DFT results

Formula, Space group, System, measured, Theory, Remark, Result
Co2 Ru1 Si6, P-3m1, -, -, DFT-PBE, -, computed bandgap 0.00 eV
Cd1 Te1, -, ε_biax = +1.5% in the (001) plane, unstrained Cd1 Te1 (F-43m): highest zone-centre phonon = 141 cm⁻¹ (Raman scattering), PBEsol+D3, without LO-TO splitting, ω_max(Γ) 149 cm^-1
Cs1 Fe1 Te2, C2/c, -, -, MS2, doubtful: it includes the strain energy of another functional's geometry, formation energy from the elements -0.53 eV per atom
ordered AlP0.5As0.5, R3m, ε_biax = -0.5% in the (0001) plane, -, DFT-PBEsol, -, computed Eg^dir 2.104 eV
In1 K1 O6 Zr2, P4/mmm, at a pressure of 5 GPa, -, DFT (r2SCAN), -, computed Eg^dir 0.880 eV
rutile TiO2, P42/mnm, -, band gap = 3.01 eV (rutile), r2SCANh, -, computed bandgap 3.09 eV
V3O2F4, Pmn21, -, -, RPBE, -, maximum local spin moment 2.241 μB
Sc3AlN4, P21/m, -, -, PET-OMat-S (machine-learned potential), -, formation energy from the elements -1.73 eV per atom
GaB2N2P, P3m1, at 15 GPa, -, PW91, -, hole effective mass (harmonic mean over directions) 0.371 m_0
δ-TiH2, Fm-3m, -, -, DFT (r2SCAN), without LO-TO splitting, ω_max(Γ) 1325 cm^-1
Mo1 N2 V1, P-3m1, -, -, DFT-PBE, -, density 7.725 g/cm^3; average nearest-neighbor distance 2.101 Å; unit-cell parameter a 2.812 Å; unit-cell parameter c 5.490 Å; mean distance between the vanadium site and the 6 closest atoms 2.075 Å
C2 Ge2 Si3 Sn1, Amm2, at a pressure of 3 GPa, -, DFT-PBEsol, -, longest Si bond length in the first coordination shell 2.016 Å; dilatation ΔV/V -2.686 %